First-principles data

- karrooite (Ti2MgO5) [Cmcm, No. 63]: r2SCAN+rVV10 formation energy per atom -3.3 eV/atom [experiment: formation enthalpy -2509 kJ/mol (298 K, NIST-JANAF thermochemical tables)]